At the HSE level, calcium copper arsenide (CaCu4As2) (R-3m) (remark: without LO-TO splitting) shows a maximum zone-center phonon frequency (no LO-TO splitting) of 205 cm^-1.

At the GGA-PBEsol level, FePd2Cu intermetallic (P4/mmm) (-0.75% uniaxial strain parallel to [001]) (remark: without LO-TO splitting) shows a maximum zone-center phonon frequency (no LO-TO splitting) of 258 cm^-1.

According to r²SCAN+D3(BJ), CuAlCOCl4 (P-1) (+0.5% uniaxial strain parallel to [100]) (remark: without LO-TO splitting) has a maximum zone-center phonon frequency (no LO-TO splitting) of 2166 cm^-1.

At the GGA-PBEsol level, BaCd4La intermetallic (F-43m) (remark: without LO-TO splitting) shows a maximum zone-center phonon frequency (no LO-TO splitting) of 145 cm^-1.

At the r²SCAN level, MgScZnSn intermetallic (F-43m) (remark: without LO-TO splitting) shows a maximum zone-center phonon frequency (no LO-TO splitting) of 205 cm^-1.

At the r²SCAN level, TaW2Mo intermetallic (Immm) (P = 16 GPa) (remark: without LO-TO splitting) shows a maximum zone-center phonon frequency (no LO-TO splitting) of 277 cm^-1.

According to GGA-PBEsol, CuGaSn intermetallic (F-43m) (remark: without LO-TO splitting) has a maximum zone-center phonon frequency (no LO-TO splitting) of 168 cm^-1.

At the HSE level, Ba3Ga3Ge2SbO14 (P321) (remark: without LO-TO splitting) shows a maximum zone-center phonon frequency (no LO-TO splitting) of 839 cm^-1.

According to CHGNet 0.3.0 (machine-learned potential), RbNiAsF6 (P3) (remark: doubtful; without LO-TO splitting) has a maximum zone-center phonon frequency (no LO-TO splitting) of 551 cm^-1.

According to WC, wurtzite MgTe ((0001) biaxial strain, ε = +1.5%) (remark: without LO-TO splitting) has a maximum zone-center phonon frequency (no LO-TO splitting) of 253 cm^-1.

According to GGA-PBEsol, NaBrF2 (P63/mmc) (P = 8 GPa) (remark: without LO-TO splitting) has a maximum zone-center phonon frequency (no LO-TO splitting) of 575 cm^-1.

At the GGA-PBEsol level, YSc2Ga2N5 (R-3m) (remark: without LO-TO splitting) shows a maximum zone-center phonon frequency (no LO-TO splitting) of 638 cm^-1.

At the r²SCAN level, Si-III (-1.2% uniaxial strain parallel to [111]) (remark: without LO-TO splitting) shows a maximum zone-center phonon frequency (no LO-TO splitting) of 461 cm^-1. Experimentally, unstrained Si (diamond cubic, Fd-3m) has a highest zone-centre phonon of 520 cm⁻¹ (single crystal, micro-Raman).

At the GGA-PBEsol level, PbSiS4 (I-4) (remark: without LO-TO splitting) shows a maximum zone-center phonon frequency (no LO-TO splitting) of 527 cm^-1.

According to BEEF-vdW, InGa3AsBi3 (Amm2) (remark: without LO-TO splitting) has a maximum zone-center phonon frequency (no LO-TO splitting) of 190 cm^-1.

According to r²SCAN, indium copper tin sulfide (InCuSnS3) (P21/m) (remark: without LO-TO splitting) has a maximum zone-center phonon frequency (no LO-TO splitting) of 286 cm^-1.

At the rVV10 level, Hf2S2SeTe (P3m1) (remark: without LO-TO splitting) shows a maximum zone-center phonon frequency (no LO-TO splitting) of 299 cm^-1.

At the GGA-PBEsol level, cesium indium bromide (CsInBr2) (R-3m) (remark: without LO-TO splitting) shows a maximum zone-center phonon frequency (no LO-TO splitting) of 89 cm^-1.

According to SevenNet-0 (machine-learned potential), CaScCu2Pb2 intermetallic (P-3m1) ((0001) biaxial strain, ε = +1.5%) (remark: without LO-TO splitting) has a maximum zone-center phonon frequency (no LO-TO splitting) of 164 cm^-1.

At the EAM (force field) level, PtAl intermetallic (Pmmn) (remark: doubtful: it relaxed to a cell whose proportions differ from the given one's by over 8%; without LO-TO splitting) shows a maximum zone-center phonon frequency (no LO-TO splitting) of 299 cm^-1.

At the GGA-PBEsol level, copper indium tin telluride (CuInSnTe4) (I-4) (remark: without LO-TO splitting) shows a maximum zone-center phonon frequency (no LO-TO splitting) of 178 cm^-1.

At the GGA-PBEsol level, γ-Mg2SiO4 ((001) biaxial strain, ε = -1.2%) (remark: without LO-TO splitting) shows a maximum zone-center phonon frequency (no LO-TO splitting) of 822 cm^-1. In the lab, unstrained Mg2SiO4 (spinel, Fd-3m) shows a highest zone-centre phonon of 837 cm⁻¹ (powder, micro-Raman).

At the PET-OMAD-S (machine-learned potential) level, SrYAl4 (F-43m) (remark: without LO-TO splitting) shows a maximum zone-center phonon frequency (no LO-TO splitting) of 338 cm^-1.

According to GGA-PBEsol, scandium lead titanium oxide (Sc2PbTiO6) (R3) (remark: without LO-TO splitting) has a maximum zone-center phonon frequency (no LO-TO splitting) of 676 cm^-1.